DFT results

Formula, Space group, Functional, Volume [A^3/atom], lab value
KBiO₂, #166, r2SCAN, 17.4, KBiO2 (C2/c): volume 18.92 Å³/atom (diffraction)